Computed values

r2SCAN run on Sc2CrTeO8 in Cmmm, orthorhombic finished: maximum sphere-projected spin moment = 1.71 μ_B
r2SCAN run on ZrCoPtZn intermetallic in F-43m, cubic finished: maximum sphere-projected spin moment = 1.62 μ_B
r2SCAN run on ZrCo (zirconium cobalt) in Pnma, orthorhombic finished: maximum sphere-projected spin moment = 0.89 μ_B, stabilization energy of the best altermagnetic state over the best competing magnetic state = -31 meV per magnetic atom
r²SCAN+U+rVV10 run on Ni(OH)2 (nickel(II) hydroxide) in P-3m1, trigonal finished: maximum sphere-projected spin moment = 1.72 μ_B; vs measured: ordered moment = 2 μB (beta, brucite type, powder, for Ni, neutron diffraction)
r2SCAN run on Sc4Co3Au intermetallic in P4/mmm, tetragonal finished: maximum sphere-projected spin moment = 1.31 μ_B
r²SCAN+U+rVV10 run on bismuth manganese chloride (BiMn2Cl8) in P-1, triclinic finished: maximum sphere-projected spin moment = 4.13 μ_B
r2SCAN run on Mn3Ir4Al in Pmmm finished: maximum sphere-projected spin moment = 3.79 μ_B
r2SCAN run on FeRh5Pt2 intermetallic in I4/mmm, tetragonal finished: maximum sphere-projected spin moment = 3.39 μ_B
r²SCAN+U+rVV10 run on thallium lead vanadium chloride (Tl2PbVCl6) in P-1, triclinic finished: maximum sphere-projected spin moment = 2.48 μ_B
r2SCAN run on CeZn2 intermetallic in Imma, orthorhombic finished: maximum sphere-projected spin moment = 1.01 μ_B; vs measured: ordered moment = 1.5 μB (KHg2 type, for Ce, neutron diffraction)
r2SCAN run on MnRuRhGa intermetallic in F-43m, cubic finished: maximum sphere-projected spin moment = 3.54 μ_B
r²SCAN+U run on BaSrCu2O4 in P4/mmm finished: maximum sphere-projected spin moment = 0.53 μ_B
r2SCAN run on VPt6Sn intermetallic in P4/mmm, tetragonal finished: maximum sphere-projected spin moment = 1.48 μ_B
r2SCAN run on Mn13Ge2 in P-1 finished: maximum sphere-projected spin moment = 3.78 μ_B
r2SCAN run on Co2Rh9Ir intermetallic in P4/mmm, tetragonal finished: maximum sphere-projected spin moment = 2.23 μ_B
r2SCAN run on gallium titanium selenide (GaTi4Se8) in F-43m, cubic finished: maximum sphere-projected spin moment = 0.55 μ_B, stabilization energy of the best altermagnetic state over the best competing magnetic state = -36 meV per magnetic atom
r²SCAN+rVV10 run on zinc manganese gallium selenide (ZnMnGa4Se8) in P-4, tetragonal finished: maximum sphere-projected spin moment = 4.25 μ_B
r2SCAN run on calcium cobalt arsenide (Ca3Co4As4) in I-43m, cubic finished: maximum sphere-projected spin moment = 1.05 μ_B, stabilization energy of the best altermagnetic state over the best competing magnetic state = -81 meV per magnetic atom
r2SCAN run on lithium magnesium plutonium selenide (Li2MgPuSe4) in P2/m, monoclinic finished: maximum sphere-projected spin moment = 4.21 μ_B
r²SCAN+U run on MnIn(BF4)2 in P-3m1, trigonal finished: maximum sphere-projected spin moment = 4.21 μ_B
r2SCAN run on Fe2Pd5Cu intermetallic in I4/mmm, tetragonal finished: maximum sphere-projected spin moment = 3.58 μ_B, stabilization energy of the best altermagnetic state over the best competing magnetic state = -138 meV per magnetic atom
r²SCAN+U run on silver cobalt protactinium oxide (AgCoPaO4) in Imma, orthorhombic finished: maximum sphere-projected spin moment = 2.60 μ_B, stabilization energy of the best altermagnetic state over the best competing magnetic state = -1.8 meV per magnetic atom
r2SCAN run on LaY3 intermetallic in R-3m, rhombohedral finished: maximum sphere-projected spin moment = 0.29 μ_B
r2SCAN run on uranium cobalt germanide (UCo2Ge2) in C2/m, monoclinic finished: maximum sphere-projected spin moment = 2.04 μ_B
r2SCAN run on Y2CoIr intermetallic in Fm-3m, cubic finished: maximum sphere-projected spin moment = 1.53 μ_B
r2SCAN run on Zr4Fe3Ru intermetallic in P4/mmm, tetragonal finished: maximum sphere-projected spin moment = 1.52 μ_B
r2SCAN run on Ti8InBi2 intermetallic in C2/m, monoclinic finished: maximum sphere-projected spin moment = 1.14 μ_B
r²SCAN+rVV10 run on RbGdSeS in R3m finished: maximum sphere-projected spin moment = 6.98 μ_B
r2SCAN run on CsRu(SO4)2 in C2/m finished: maximum sphere-projected spin moment = 0.61 μ_B
r2SCAN run on Zr5FeAu2 intermetallic in Pbam, orthorhombic finished: maximum sphere-projected spin moment = 0.38 μ_B, average spin splitting in the highest 1 eV of occupied states = 0.015 eV, average spin splitting in the lowest 1 eV of unoccupied states = 0.024 eV, largest transport spin polarization = 6 %
r2SCAN run on ZrFeCoP2 in I-4m2 finished: maximum sphere-projected spin moment = 1.26 μ_B
r2SCAN run on Ca2MnIr3Ge4 in P-4m2 finished: maximum sphere-projected spin moment = 3.60 μ_B